Relaxed structures from a DFT study of interstitial Pt in WO3 (P21/c)

They can include metastable forms and reference structures, such as a clean host or a free molecule. Learned potentials proposed many of the starting structures, and made any amorphous part.

A periodic cell (O120PtW40, charge +4), relaxed in r2SCAN with forces of up to 0.13 eV/Å left:
161
Lattice="5.0934 -10.3897 7.7434 -10.3788 -5.1948 -7.7494 5.4774 -10.3897 -7.7316" pbc="T T T"
W -3.652 -14.374 -13.829
O -3.726 -14.615 -11.622
O -1.058 -16.559 -11.537
O -6.32 -11.341 -11.499
O -0.008 -18.415 -9.933
O -2.622 -17.966 -9.883
W -3.842 -14.254 -9.917
W 1.521 -14.276 -9.925
O -5.307 -13.201 -9.912
O -0.001 -13.215 -9.911
O -2.628 -12.803 -9.879
O -2.229 -20.559 -9.353
W -1.132 -16.785 -9.386
O -4.847 -15.805 -9.396
O 0.446 -15.808 -9.442
O -2.244 -15.368 -9.372
W -1.143 -11.749 -9.406
W -6.358 -11.553 -9.427
O -4.825 -10.61 -9.412
O 0.422 -10.633 -9.433
O -7.502 -10.177 -9.376
O -2.21 -10.201 -9.435
W -1.314 -22.088 -9.339
O 1.44 -19.179 -7.834
O 1.494 -13.969 -7.784
O -3.73 -8.734 -7.792
O -1.131 -17.201 -7.688
O -3.858 -13.892 -7.713
O -1.147 -12.051 -7.691
O -6.372 -12.048 -7.659
O 4.094 -11.966 -7.673
O -6.351 -6.834 -7.675
O -1.217 -22.456 -7.643
O 2.571 -20.932 -6.057
W 1.397 -19.552 -6.077
O -2.681 -15.713 -6.054
W 1.437 -14.361 -6.071
O -2.637 -10.558 -6.066
O -5.32 -10.191 -6.142
O -0.079 -10.158 -6.084
W -3.825 -9.183 -6.101
W 1.338 -9.054 -6.064
O -7.959 -5.365 -6.063
O -0.099 -20.565 -6.034
O 2.627 -15.733 -6.028
O -0.073 -15.363 -6.039
O 5.223 -15.361 -6.021
W -3.867 -14.329 -6.012
O 2.571 -10.508 -5.996
O 5.201 -10.159 -6.046
O -5.358 -4.993 -6.028
W -6.621 -11.699 -5.74
O 2.933 -18.352 -5.571
O 0.336 -17.964 -5.568
O 0.393 -12.741 -5.562
O 5.611 -12.704 -5.568
O -7.61 -7.973 -5.551
O 0.327 -7.528 -5.568
O 2.915 -23.548 -5.521
O 0.328 -23.155 -5.537
W -1.187 -22.165 -5.473
O -2.356 -18.317 -5.539
W 4.102 -16.97 -5.514
W -1.192 -16.939 -5.51
O -2.29 -13.164 -5.481
O 2.959 -13.138 -5.519
W -1.151 -11.771 -5.505
W 3.962 -11.644 -5.506
O -2.347 -7.957 -5.475
O 2.926 -7.946 -5.485
O -4.921 -7.621 -5.487
W -6.43 -6.591 -5.505
W -1.252 -6.515 -5.511
O -4.807 -12.678 -5.254
O 1.41 -19.808 -3.916
O -3.801 -14.756 -3.861
O 1.381 -14.576 -3.903
O 6.667 -14.559 -3.876
O -6.4 -11.207 -3.886
O 1.356 -9.377 -3.89
O -3.89 -4.206 -3.908
O 4.032 -21.753 -3.823
O -1.207 -16.563 -3.792
O 4.058 -16.565 -3.807
O -1.18 -11.304 -3.812
O 4.026 -11.309 -3.789
O -3.897 -9.744 -3.836
O -1.227 -6.118 -3.803
Pt -4.552 -11.722 -3.382
O -5.459 -13.168 -2.378
O -2.946 -12.643 -2.396
O -2.827 -7.58 -2.275
W 6.468 -19.501 -2.185
W 1.468 -19.44 -2.203
O 5.06 -18.387 -2.158
O 2.49 -17.968 -2.208
O 7.732 -17.991 -2.16
W 1.289 -14.163 -2.205
W 6.579 -14.163 -2.163
O -0.257 -13.21 -2.19
O 5.063 -13.184 -2.16
O 2.453 -12.76 -2.159
W 1.323 -8.975 -2.185
O -0.219 -7.982 -2.172
W 1.331 -3.735 -2.16
O -0.168 -18.44 -2.138
O -2.787 -17.927 -2.127
W -3.829 -14.449 -2.141
W -3.94 -8.944 -2.119
O 2.48 -7.58 -2.147
O -0.185 -2.764 -2.13
O -2.812 -2.397 -2.148
O 8.103 -20.55 -1.655
W -1.129 -16.931 -1.653
O 0.288 -15.805 -1.673
O 5.551 -15.786 -1.663
O -5.068 -15.746 -1.676
O 2.853 -15.351 -1.685
W -1.291 -11.567 -1.667
O -4.98 -10.757 -1.706
O 2.842 -10.177 -1.657
W -1.216 -6.375 -1.66
O -2.423 -4.995 -1.702
W 3.996 -16.734 -1.643
O -2.333 -15.34 -1.645
W 3.952 -11.595 -1.626
O 0.241 -10.594 -1.648
O -2.407 -10.143 -1.635
O 0.275 -5.373 -1.639
O -3.975 -13.926 -0.063
O 6.562 -19.107 -0.036
O 1.269 -13.942 -0.047
O 6.56 -13.948 -0.016
O -1.396 -12.052 0.02
O 1.29 -8.75 -0.034
O -1.348 -6.8 0.035
O 1.305 -3.551 -0.001
O 3.918 -17.167 0.058
O 3.93 -11.983 0.078
O 2.397 -15.735 1.702
O 7.695 -15.732 1.749
O 4.999 -15.347 1.731
W 6.517 -14.353 1.696
W 1.215 -14.317 1.663
O 2.381 -10.558 1.713
O -0.313 -10.185 1.651
W 1.199 -9.19 1.663
W 1.109 -3.787 1.729
O 4.986 -10.128 1.763
O 2.401 -5.373 1.787
O 2.738 -13.144 2.197
O 0.127 -12.766 2.175
O 5.425 -12.748 2.212
W -1.408 -11.766 2.202
W 3.91 -11.75 2.249
O 2.789 -7.988 2.206
O 0.161 -7.572 2.178
O 1.137 -9.413 3.828
O 6.497 -14.55 3.885
O 3.835 -11.355 3.961
W 3.689 -11.611 6.089

A periodic cell (O48PtW16, charge +2), relaxed in r2SCAN with forces of up to 0.26 eV/Å left:
65
Lattice="0 -10.3897 0 10.5708 0 0.0118 5.0934 -5.1948 7.7434" pbc="T T T"
O 9.416 -6.748 0.03
Pt 7.834 -7.903 0.148
O 4.02 -6.812 0.052
O 4.055 -1.55 0.107
O 9.267 -1.578 0.057
O 2.366 -10.648 1.714
O 10.254 -10.133 1.749
W 1.258 -9.224 1.691
O 2.342 -5.381 1.696
O 7.729 -5.411 1.718
W 6.562 -4.029 1.702
W 1.177 -3.743 1.668
O 7.613 -10.581 1.781
O 5.024 -4.986 1.752
O 10.298 -4.907 1.817
W 6.358 -9.043 1.877
O 4.899 -10.155 1.953
O 8.117 -7.996 2.134
O 2.836 -2.857 2.079
O 10.772 -2.298 2.111
W 3.964 -11.807 2.19
W 9.026 -11.647 2.196
O 2.792 -8.018 2.16
O 5.449 -7.536 2.195
W 3.716 -6.457 2.176
O 8.097 -2.811 2.17
O 5.485 -2.368 2.235
O 10.779 -7.547 2.257
W 9.347 -6.465 2.272
O 11.887 -4.101 3.794
O 9.13 -11.392 3.934
O 6.562 -9.371 3.865
O 11.783 -9.391 3.867
O 3.817 -6.198 3.91
O 6.559 -4.196 3.868
O 3.714 -11.518 3.965
O 9.106 -6.194 3.968
O 4.873 -13.22 5.548
W 11.798 -4.057 5.528
O 10.192 -13.28 5.566
O 7.561 -12.752 5.632
W 6.654 -9.073 5.614
W 11.687 -8.967 5.572
O 4.919 -8.07 5.602
O 10.115 -8.054 5.62
O 12.839 -7.582 5.613
O 7.558 -7.506 5.606
W 6.425 -3.771 5.572
O 12.793 -12.823 5.908
W 3.896 -11.504 5.909
O 10.669 -5.521 5.868
O 5.414 -10.614 5.974
O 10.677 -10.647 6.047
O 8.02 -10.166 6.029
O 13.279 -10.171 6.045
O 5.367 -5.421 6.025
O 13.246 -5.052 5.968
W 9.271 -11.78 6.059
W 14.542 -6.572 6.063
W 9.07 -6.406 6.12
O 7.996 -4.972 6.128
O 11.33 -14.25 7.727
O 6.36 -13.999 7.724
O 6.361 -8.772 7.662
O 11.668 -8.811 7.734

A periodic cell (O48PtW16, charge +3, atomic moments summing to 1 μB), relaxed in r2SCAN with forces of up to 0.19 eV/Å left:
65
Lattice="0 -10.3897 0 10.5708 0 0.0118 5.0934 -5.1948 7.7434" pbc="T T T"
O 6.529 -8.686 0.064
O 4.069 -6.911 0.102
O 9.3 -6.834 0.068
O 3.975 -1.67 0.067
O 9.197 -1.757 0.16
O 5.121 -5.051 1.606
O 2.472 -10.575 1.723
O 7.739 -10.52 1.726
O 10.344 -10.221 1.714
W 1.272 -9.242 1.691
O 7.834 -5.342 1.707
O 10.406 -4.982 1.696
W 6.604 -4.02 1.665
W 1.161 -3.77 1.702
O 5.068 -10.181 1.776
W 6.512 -9.078 1.766
O 2.455 -5.357 1.755
W 3.788 -6.478 2.069
O 2.845 -7.988 2.192
O 8.146 -7.981 2.249
O 10.851 -7.588 2.181
W 9.313 -6.604 2.244
O 2.796 -2.798 2.22
W 4.001 -11.815 2.251
W 9.077 -11.694 2.317
O 5.495 -2.455 2.261
O 10.714 -2.338 2.255
O 8.037 -2.761 2.388
O 5.628 -7.503 2.529
O 11.806 -9.428 3.844
O 6.635 -9.572 3.914
O 9.274 -6.153 3.938
O 4.008 -6.019 3.887
O 11.828 -4.254 3.893
O 3.903 -11.408 3.953
O 9.164 -11.272 4.016
O 6.515 -4.572 3.953
Pt 5.878 -6.534 4.41
O 4.961 -7.987 5.418
O 7.484 -7.455 5.381
O 7.632 -12.765 5.533
O 4.988 -13.213 5.586
O 10.238 -13.205 5.577
O 12.896 -12.832 5.641
W 6.545 -9.277 5.631
W 11.713 -9.084 5.56
O 10.209 -8.028 5.593
O 12.879 -7.572 5.578
W 11.742 -3.933 5.6
W 6.519 -14.167 5.679
W 9.233 -11.713 6.105
W 14.309 -11.691 6.102
O 5.353 -10.578 6.068
O 10.681 -10.61 6.12
O 13.255 -10.201 6.077
W 9.115 -6.455 6.104
O 5.437 -5.569 6.08
O 10.667 -5.423 6.121
O 8.041 -4.976 6.111
O 8.049 -10.184 6.194
W 14.24 -6.527 6.229
O 13.287 -5.002 6.241
O 6.427 -14.035 7.674
O 6.412 -8.678 7.719
O 11.774 -8.736 7.729

A periodic cell (O120PtW40, charge +2), relaxed in r2SCAN with forces of up to 0.14 eV/Å left:
161
Lattice="5.0934 -10.3897 7.7434 -10.3788 -5.1948 -7.7494 5.4774 -10.3897 -7.7316" pbc="T T T"
W -3.639 -14.391 -13.823
O -3.65 -14.659 -11.65
O -1.002 -16.573 -11.546
O -6.265 -11.419 -11.549
W 1.549 -14.177 -9.96
O -2.576 -12.803 -9.963
O 0.022 -18.444 -9.901
O -2.582 -18 -9.934
W -3.57 -14.302 -9.938
O -5.241 -13.293 -9.88
O 0.011 -13.204 -9.914
O -2.197 -20.606 -9.487
O -7.471 -10.254 -9.486
W -1.047 -21.996 -9.397
W -0.965 -16.906 -9.406
O -4.808 -15.82 -9.417
O 0.469 -15.805 -9.422
O -2.182 -15.432 -9.445
W -6.2 -11.8 -9.431
W -1.053 -11.583 -9.404
O -4.822 -10.633 -9.425
O -2.23 -10.205 -9.436
O 1.528 -19.174 -7.776
O -3.709 -13.98 -7.792
O 1.49 -13.94 -7.785
O -3.779 -8.77 -7.791
O -1.125 -22.403 -7.687
O -1.096 -17.243 -7.691
O -6.384 -12.045 -7.701
O -1.137 -12.007 -7.7
O -6.38 -6.806 -7.673
O 4.093 -11.943 -7.637
O -0.078 -20.585 -6.057
W 1.443 -19.598 -6.072
O -0.075 -15.378 -6.054
O 5.201 -15.359 -6.062
W -3.806 -14.395 -6.086
W 1.369 -14.286 -6.072
O -5.367 -10.183 -6.067
O -0.093 -10.168 -6.071
W -3.861 -9.159 -6.084
W 1.439 -9.181 -6.08
O -7.964 -5.406 -6.051
O -5.379 -4.989 -6.054
O 2.62 -20.975 -6.04
O -2.649 -15.793 -6.049
O 2.582 -15.749 -6.035
O -2.694 -10.579 -6.048
O 2.59 -10.572 -5.999
O 5.204 -10.169 -6.034
O 0.403 -23.177 -5.554
O 0.377 -17.978 -5.561
O -4.87 -12.781 -5.575
O 5.66 -12.762 -5.593
O 0.371 -12.742 -5.575
O -2.312 -7.987 -5.556
O -4.91 -7.586 -5.553
O 0.373 -7.57 -5.561
O 2.985 -23.58 -5.537
W -1.134 -22.206 -5.523
O -2.32 -18.396 -5.545
O 2.966 -18.379 -5.512
W -1.157 -16.999 -5.515
W 3.975 -16.891 -5.538
O -2.291 -13.18 -5.541
O 2.973 -13.177 -5.543
W -6.402 -11.813 -5.529
W 4.135 -11.788 -5.527
W -1.209 -11.731 -5.538
O -7.593 -7.998 -5.524
O 2.987 -7.999 -5.546
W -6.457 -6.595 -5.522
W -1.159 -6.588 -5.527
O 1.388 -19.811 -3.914
O -3.869 -14.627 -3.922
O 1.398 -14.61 -3.93
O 6.655 -14.598 -3.928
O -3.869 -9.446 -3.917
O 1.361 -9.381 -3.922
O -3.87 -4.192 -3.935
O 4.097 -21.758 -3.819
O -1.213 -16.593 -3.808
O 4.046 -16.524 -3.828
O -6.447 -11.405 -3.827
O 4.113 -11.382 -3.803
O -1.213 -11.344 -3.829
O -1.215 -6.16 -3.821
W 1.352 -19.383 -2.21
W 6.623 -19.364 -2.209
O -0.18 -18.405 -2.16
O 5.083 -18.392 -2.181
O 2.5 -17.987 -2.196
O 7.786 -17.987 -2.183
W -3.925 -14.199 -2.216
W 1.377 -14.196 -2.223
W 6.634 -14.193 -2.201
O -5.457 -13.216 -2.183
O -0.171 -13.203 -2.194
O -2.771 -12.799 -2.189
O 2.51 -12.79 -2.224
W -3.866 -9.064 -2.208
W 1.315 -8.972 -2.219
O -0.218 -8.005 -2.174
O -2.796 -7.609 -2.204
O 2.495 -7.589 -2.178
O -2.772 -2.388 -2.195
O -2.746 -18.008 -2.095
O 5.111 -13.219 -2.13
W 1.55 -3.92 -1.969
O -0.186 -2.853 -1.934
O 5.56 -20.983 -1.675
O 8.143 -20.566 -1.698
W 4.034 -16.79 -1.654
O -5.034 -15.79 -1.677
O 0.298 -15.8 -1.691
O 5.568 -15.815 -1.696
O -2.403 -15.4 -1.686
O 2.883 -15.384 -1.695
W -1.219 -11.634 -1.663
W 4.022 -11.546 -1.733
O -4.99 -10.623 -1.674
O 0.283 -10.603 -1.681
O -2.388 -10.21 -1.698
O 2.88 -10.16 -1.75
W -1.277 -6.39 -1.658
O -2.436 -4.994 -1.694
W -1.226 -16.777 -1.636
O 0.256 -5.425 -1.637
O 6.69 -14.055 -0.092
O -3.955 -13.982 -0.054
O 1.298 -13.983 -0.072
O 1.292 -8.74 -0.05
O 6.604 -19.157 -0.045
O -1.303 -12.019 0.044
O 3.867 -11.948 0.002
O -1.378 -6.813 0.047
O 1.412 -3.626 -0.001
O 3.966 -17.195 0.053
W 1.236 -14.399 1.635
W 6.58 -14.416 1.613
O 2.416 -15.773 1.687
O 7.716 -15.805 1.738
O 5.042 -15.383 1.68
O 2.386 -10.529 1.726
O -0.265 -10.158 1.677
O 5.037 -10.165 1.653
W 1.125 -9.005 1.679
O 2.412 -5.424 1.745
W 1.266 -4.042 1.741
O 5.476 -12.732 1.898
W 3.755 -11.672 1.99
O 2.75 -13.16 2.092
O 0.157 -7.505 2.136
O 0.187 -12.774 2.158
W -1.345 -11.795 2.209
O 2.796 -7.997 2.179
O 1.185 -9.375 3.806
O 6.442 -14.545 3.9
Pt 5.181 -12.966 3.857
O 3.902 -11.393 3.863
W 3.808 -11.565 6.136

A periodic cell (O120PtW40, charge +3, atomic moments summing to 0.9 μB), relaxed in r2SCAN with forces of up to 0.21 eV/Å left:
161
Lattice="5.0934 -10.3897 7.7434 -10.3788 -5.1948 -7.7494 5.4774 -10.3897 -7.7316" pbc="T T T"
W -3.633 -14.412 -13.81
O -3.707 -14.638 -11.654
O -0.998 -16.591 -11.569
O -6.257 -11.397 -11.572
W -3.696 -14.189 -9.955
O -2.563 -12.801 -9.976
O 0.012 -18.407 -9.885
O -2.577 -18.013 -9.936
W 1.556 -14.17 -9.895
O -5.253 -13.223 -9.885
O 0.031 -13.209 -9.861
O -7.507 -10.227 -9.461
O -2.22 -10.212 -9.476
W -1.035 -22.002 -9.385
O -2.221 -20.619 -9.442
W -1.047 -16.812 -9.4
O -4.834 -15.811 -9.366
O 0.461 -15.793 -9.438
O -2.232 -15.418 -9.448
W -6.33 -11.62 -9.403
W -1.047 -11.573 -9.402
O -4.82 -10.607 -9.417
O 0.474 -10.596 -9.396
O 1.548 -19.179 -7.776
O 1.551 -13.983 -7.797
O -3.706 -13.949 -7.779
O -3.749 -8.793 -7.791
O -1.107 -22.408 -7.675
O -1.127 -17.201 -7.688
O -6.418 -12.024 -7.696
O -1.151 -12.001 -7.698
O -6.443 -6.831 -7.675
O 4.15 -12.041 -7.647
O -0.058 -20.575 -6.072
W 1.391 -19.504 -6.065
O -0.091 -15.359 -6.085
O 5.175 -15.364 -6.073
W -3.747 -14.304 -6.069
W 1.395 -14.349 -6.072
O -5.364 -10.191 -6.08
O -0.069 -10.168 -6.082
O 5.22 -10.192 -6.067
W -3.846 -9.182 -6.084
W 1.501 -9.213 -6.072
O -5.376 -5.005 -6.061
O 2.616 -20.963 -5.969
O -2.673 -15.787 -6.035
O 2.572 -15.782 -6.004
O -2.683 -10.604 -6.019
O 2.618 -10.624 -6.022
O -7.958 -5.432 -6.03
O 0.438 -23.169 -5.558
O 0.402 -17.939 -5.598
O -4.878 -12.778 -5.575
O 5.693 -12.782 -5.565
O 0.398 -12.749 -5.611
O -2.271 -8.031 -5.554
O -4.902 -7.586 -5.598
O 3.043 -23.611 -5.512
W -1.113 -22.218 -5.528
O -2.282 -18.407 -5.534
O 3.003 -18.394 -5.536
W -1.2 -16.975 -5.533
W 4.038 -16.92 -5.526
O -2.265 -13.191 -5.535
O 3.001 -13.211 -5.523
W -6.422 -11.791 -5.533
W 4.155 -11.834 -5.549
W -1.138 -11.716 -5.549
O -7.586 -8.069 -5.5
O 3.033 -8.036 -5.529
O 0.441 -7.59 -5.546
W -6.488 -6.663 -5.531
W -1.096 -6.656 -5.531
O -3.941 -4.147 -3.959
O 1.369 -19.786 -3.925
O -3.891 -14.63 -3.911
O 1.345 -14.618 -3.941
O 6.639 -14.619 -3.892
O -3.916 -9.409 -3.938
O 1.365 -9.427 -3.924
O 4.161 -21.806 -3.83
O -1.188 -16.572 -3.83
O 4.08 -16.566 -3.816
O -6.457 -11.384 -3.829
O -1.144 -11.358 -3.836
O 4.128 -11.39 -3.813
O -1.186 -6.2 -3.835
W 1.341 -19.388 -2.213
W 6.664 -19.39 -2.196
O -0.183 -18.397 -2.155
O -2.769 -18.006 -2.196
O 2.517 -18.014 -2.182
O 7.824 -18.008 -2.178
W -3.906 -14.192 -2.208
W 1.352 -14.229 -2.227
W 6.656 -14.217 -2.183
O -5.445 -13.214 -2.153
O -2.761 -12.798 -2.232
O 2.505 -12.832 -2.244
W -3.926 -9.007 -2.229
W 1.345 -8.99 -2.221
O -0.197 -8.018 -2.16
O -2.788 -7.606 -2.214
O 2.504 -7.608 -2.216
W 1.369 -3.823 -2.202
O -2.763 -2.412 -2.199
O 5.128 -18.39 -2.132
O -0.164 -13.205 -2.129
O 5.119 -13.199 -2.09
O -0.163 -2.813 -2.138
W 4.05 -11.577 -1.794
O -2.396 -10.198 -1.763
O 2.881 -10.194 -1.794
O -2.427 -5.012 -1.763
O 8.169 -20.62 -1.689
O -2.409 -15.406 -1.701
O 2.851 -15.43 -1.715
W -1.249 -11.593 -1.673
O -5 -10.607 -1.679
W -1.255 -6.41 -1.672
O 0.262 -5.409 -1.673
W -1.256 -16.806 -1.639
W 4.038 -16.812 -1.635
O -4.995 -15.79 -1.599
O 0.261 -15.804 -1.646
O 5.539 -15.795 -1.648
O 0.305 -10.62 -1.614
O 6.662 -19.17 -0.024
O -3.902 -13.969 -0.03
O 1.376 -13.965 -0.013
O 6.647 -14.001 -0.012
O -1.407 -11.973 0.032
O 3.716 -11.967 0.007
O 1.35 -8.745 -0.049
O -1.363 -6.795 0.038
O 1.364 -3.607 -0.028
O 3.956 -17.204 0.08
Pt 1.791 -12.117 0.672
O 2.389 -15.846 1.737
O 7.714 -15.825 1.725
O 5.01 -15.388 1.686
W 6.564 -14.448 1.685
O 2.426 -10.553 1.743
O 5.056 -10.16 1.674
O -0.252 -10.126 1.671
W 1.178 -9.019 1.678
O 2.395 -5.444 1.724
W 1.25 -4.046 1.667
W 1.239 -14.518 1.837
O 0.254 -12.645 1.892
O 0.2 -7.501 2.137
O 5.523 -12.758 2.182
W -1.458 -11.717 2.178
O 2.82 -8.02 2.209
O 2.864 -13.158 2.262
W 4.112 -11.671 2.283
O 6.483 -14.612 3.828
O 1.196 -9.384 3.824
O 4.023 -11.316 3.981
W 3.887 -11.598 6.125

A periodic cell (O120PtW40, charge +5, atomic moments summing to 0.9 μB), relaxed in r2SCAN with forces of up to 0.16 eV/Å left:
161
Lattice="5.0934 -10.3897 7.7434 -10.3788 -5.1948 -7.7494 5.4774 -10.3897 -7.7316" pbc="T T T"
W -3.642 -14.418 -13.837
O -3.712 -14.586 -11.678
O -1.006 -16.583 -11.573
O -6.245 -11.355 -11.574
O -2.599 -18.007 -9.957
W -3.753 -14.187 -9.969
W 1.566 -14.226 -9.963
O -0.033 -18.412 -9.894
O -5.288 -13.195 -9.922
O 0.019 -13.204 -9.908
O -2.584 -12.8 -9.921
O -2.2 -20.635 -9.494
O -4.871 -15.792 -9.458
O -2.264 -15.413 -9.463
W -1.027 -11.598 -9.513
O -7.491 -10.2 -9.47
W -0.965 -22.089 -9.413
W -1.077 -16.783 -9.4
O 0.44 -15.793 -9.429
W -6.307 -11.567 -9.411
O -4.793 -10.583 -9.391
O -2.195 -10.226 -9.448
O 1.528 -19.119 -7.781
O -3.764 -13.981 -7.79
O 1.489 -13.939 -7.777
O -3.692 -8.741 -7.754
O -1.118 -22.424 -7.7
O -1.14 -17.17 -7.687
O -6.413 -12.005 -7.713
O -1.092 -12.002 -7.677
O 4.17 -12.004 -7.715
O -6.397 -6.813 -7.698
W 1.538 -19.435 -6.069
O 2.596 -15.787 -6.116
O 5.198 -15.344 -6.077
W -3.901 -14.414 -6.096
W 1.519 -14.364 -6.08
O 2.589 -10.598 -6.126
O -5.355 -10.165 -6.1
O 5.184 -10.169 -6.083
O -0.13 -10.007 -6.065
W -3.839 -9.183 -6.058
W 1.693 -9.063 -6.147
O 2.586 -20.963 -6.038
O -0.06 -20.515 -6.036
O -2.706 -15.789 -6.035
O -0.094 -15.321 -6.025
O -2.71 -10.621 -6.045
O -7.97 -5.411 -6.047
W -1.181 -11.858 -5.813
O 0.398 -23.154 -5.59
W -1.006 -22.031 -5.551
O -2.286 -18.374 -5.599
O 2.993 -18.348 -5.595
O 0.367 -17.942 -5.571
W -1.112 -16.86 -5.552
W 4.214 -16.904 -5.555
O 2.987 -13.188 -5.583
O -4.888 -12.782 -5.592
O 5.679 -12.771 -5.578
W -6.429 -11.801 -5.565
W 4.169 -11.791 -5.566
O -7.566 -8.008 -5.584
O 3.016 -7.975 -5.569
O -4.847 -7.545 -5.565
W -1.237 -6.306 -5.598
O 2.975 -23.578 -5.531
O -2.278 -13.206 -5.511
O 0.377 -12.702 -5.531
W -6.413 -6.6 -5.539
O -2.141 -8.143 -5.314
O 0.345 -7.611 -5.349
Pt -0.568 -9.095 -4.371
O 1.424 -19.785 -3.906
O 4.088 -16.546 -3.851
O -3.897 -14.631 -3.949
O 1.413 -14.602 -3.943
O 6.703 -14.64 -3.935
O -6.456 -11.395 -3.86
O 4.077 -11.394 -3.857
O -1.216 -10.92 -3.924
O 1.269 -9.531 -3.882
O -3.951 -9.448 -3.922
O -1.297 -6.018 -3.875
O -3.901 -4.211 -3.946
O 4.069 -21.751 -3.818
O -1.211 -16.563 -3.835
O -0.316 -8.122 -2.489
W 6.657 -19.358 -2.254
O 7.813 -17.993 -2.258
O -0.202 -13.149 -2.267
O -2.765 -12.794 -2.29
O -2.823 -7.597 -2.26
W 1.383 -19.379 -2.2
O -0.157 -18.392 -2.158
O 5.13 -18.387 -2.184
O -2.769 -18.001 -2.198
O 2.536 -17.995 -2.199
W 6.784 -14.31 -2.217
W -3.86 -14.246 -2.242
W 1.313 -14.175 -2.244
O -5.439 -13.23 -2.166
O 2.487 -12.79 -2.205
W -3.969 -8.984 -2.227
O 2.463 -7.569 -2.2
W 1.355 -3.819 -2.242
O -0.166 -2.823 -2.196
O -2.766 -2.445 -2.207
O 5.124 -13.255 -2.144
W 1.498 -9.042 -1.962
O 2.848 -10.189 -1.811
O 0.281 -5.452 -1.764
O 5.553 -20.986 -1.712
O 8.138 -20.609 -1.742
W -1.24 -16.834 -1.665
O -5.027 -15.796 -1.738
O 0.239 -15.77 -1.712
O 5.54 -15.796 -1.671
O -2.423 -15.41 -1.719
O 2.844 -15.4 -1.681
W 4.145 -11.784 -1.729
O 0.213 -10.599 -1.65
O -2.467 -10.208 -1.682
W -1.246 -6.439 -1.733
O -2.427 -5.05 -1.688
W 4.018 -16.774 -1.638
W -1.296 -11.591 -1.641
O -5.025 -10.604 -1.649
O 6.686 -19.085 -0.103
O -3.926 -13.986 -0.061
O 1.248 -13.94 -0.071
O 1.256 -8.733 -0.083
O 1.337 -3.601 -0.07
O 6.662 -13.993 -0.049
O 3.939 -12.009 0.002
O -1.251 -6.875 -0.033
O 3.96 -17.228 0.072
O -1.368 -12.026 0.057
W 1.14 -14.266 1.643
O 2.374 -10.604 1.639
O 4.974 -10.202 1.636
W 1.31 -3.984 1.634
O 2.321 -15.827 1.655
O 7.726 -15.816 1.682
O -0.304 -15.354 1.669
O 5.057 -15.411 1.689
W 6.717 -14.325 1.669
O -0.291 -10.15 1.678
W 1.251 -9.224 1.712
O 2.417 -5.401 1.676
O 2.77 -13.238 2.129
O 5.451 -12.815 2.129
O 0.159 -12.728 2.138
O 2.791 -8.002 2.145
W 3.94 -11.849 2.163
W -1.447 -11.749 2.182
O 0.198 -7.559 2.167
O 6.517 -14.595 3.788
O 1.205 -9.418 3.756
O 3.864 -11.416 3.86
W 3.84 -11.604 6.049
